GGA-PBEsol gives the S(O) defect (site 1 of 2) in orthorhombic strontium hafnium oxide in Pnma, #62 (1/24 substitution) a computed largest Eg near the Fermi energy of 3.669 eV and a computed HOMO-LUMO energy gap ΔEHL of 3.669 eV. In experiments on SrHfO3 (Pnma), the band gap is 6.1 eV (film, spectroscopic ellipsometry).
vdW-DF3-opt1 predicts that the (010) surface of orthorhombic strontium zinc oxide Sr2Zn3O5 in Immm, #71 (film thickness 8.4 Å) has an E_vac − E_VBM of 4.67 eV.
r²SCAN gives orthorhombic CrCo intermetallic in Pmma, #51 a unit-cell parameter a of 3.972 Å, a b of 2.451 Å, a lattice parameter c of 4.316 Å, a ρ of 8.770 g/cc, an average nearest-neighbor distance of 2.431 Å and a min. internuclear distance of 2.431 Å.
SevenNet-l3i5 (machine-learned potential) predicts that Cu substituting for Cr in Mo7Cr in R-3m (1 in 4) has a substitutional energy of 1.05 eV.
r²SCAN predicts that Y2Ni6B in Fm-3m has a unit-cell parameter a of 7.772 Å, a ρ of 7.653 g/cc, an average nearest-neighbor distance of 2.188 Å and a min. internuclear distance of 2.027 Å.
optB88-vdW predicts that a neutral Sb vacancy (4-fold site) in LaCuPdSb2 in P4/nmm (40-atom cell, from the pure elements) (remark: doubtful: it includes the strain energy of another functional's geometry) has a defect formation energy of 0.07 eV.
HSE gives the (110) surface of tetragonal Ti2TaMo3 intermetallic in P4mm, #99 (film thickness 4.4 Å) (remark: doubtful: it includes the strain energy of another functional's geometry) a specific surface energy of 2.53 J m⁻².
HSE gives the (11-20) surface of rhombohedral cadmium mercury zinc sulfide CdHg2Zn2S5 in R3m, #160 (film thickness 8.0 Å) an average nearest-neighbor distance of 2.384 Å, an extent of the slab's atomic coordinates along the surface normal of 6.821 Å and a min. internuclear distance of 2.251 Å.
r2SCAN+SOC predicts that the (110) surface of tetragonal TaNb2Al intermetallic in P4/mmm, #123 (film thickness 4.8 Å) has a DOS within ~0.2 eV of EF of 1.215 states/eV per atom.
MACE-MPA-0 (machine-learned potential) predicts that the V(Ti)⁰ defect (14-fold site) in tetragonal Ti3RuPd4 intermetallic in P4/mmm, #123 (pure-element reservoirs, 32-atom supercell) has a defect formation energy of 3.21 eV.
TM predicts that Ti2Ag3AuGa2 in P4mm (remark: doubtful: it includes the strain energy of another functional's geometry) has a ΔHf of -0.07 eV/atom.
r²SCAN gives the (110) surface of monoclinic platinum boride Pt5B2 in C2/c, #15 (film thickness 9.0 Å) a DOS within ~0.2 eV of EF of 0.366 states/eV per atom.
EAM (force field) predicts that the (001) surface of tetragonal Mg3Zr4 intermetallic in I4/mmm, #139 (film thickness 16.9 Å) has a specific surface energy of 0.50 J m⁻².
r²SCAN gives Ti6Co2NiPd3 in Cmmm a DOS within ~0.4 eV of EF of 1.143 states/eV per atom, a Hill-averaged shear modulus GH of 47.33 GPa, a polycrystalline Young's modulus (Hill) of 130.2 GPa, a Poisson's ratio (Hill) of 0.376, a longitudinal sound velocity vl (polycrystalline) of 5.572 km/s and a vt (polycrystal) of 2.485 km/s.
GGA-PBEsol predicts that the (001) surface of orthorhombic zirconium(IV) pyrophosphate in Pnnm, #58 (film thickness 8.2 Å) has a specific surface energy of 1.25 J m⁻².
PET-OMat-S (machine-learned potential) gives the (10-10) surface of hexagonal La2Cu3Al intermetallic in P63/mmc, #194 (film thickness 4.8 Å) a specific surface energy of 0.76 J m⁻².
r2SCAN+rVV10 gives a neutral Cu interstitial in Cu2O3 in Cmmm (30-atom cell, Cu-rich) a defect formation energy of 0.29 eV.
GGA-PBEsol gives the (110) surface of tetragonal TiNb2Ru3 intermetallic in P4/mmm, #123 (film thickness 4.3 Å) a DOS within ~0.2 eV of EF of 0.843 states/eV per atom.
r2SCAN+D3(BJ)-ATM gives the F(i)⁰ defect in monoclinic Cs2OsO2F4 in C2/m, #12 (pure-element reservoirs, 36-atom supercell) a defect formation energy of -0.52 eV.
r²SCAN gives the V(Si)⁰ defect (site 5 of 8) in rhombohedral SiGe in R3m, #160 (supercell of 48 atoms, under silicon-rich conditions) (remark: doubtful) a defect formation energy of 3.06 eV.
GGA-PBEsol predicts that triclinic copper nickel vanadium oxide CuNi3V4O14 in P1, #1 (remark: doubtful) has a ΔHf of -1.73 eV/atom.
SCAN+rVV10 gives the Pb(In) defect (11-fold site) in trigonal Ni4Ag3In3 intermetallic in P-3m1, #164 (1/9 substitution) a DOS within ~0.4 eV of EF of 0.564 states/eV per atom.
r²SCAN predicts that a thin (001)-oriented layer of zirconium arsenide Zr3As2 (thickness t ≈ 10 Å) has a DOS within ~0.2 eV of EF of 0.702 states/eV per atom.
GGA-PBEsol predicts that monoclinic manganese titanium vanadium sulfide MnTiVS4 in Cm, #8 has a lowest zone-centre optic mode frequency (negative when imaginary) of 164.5 cm-1.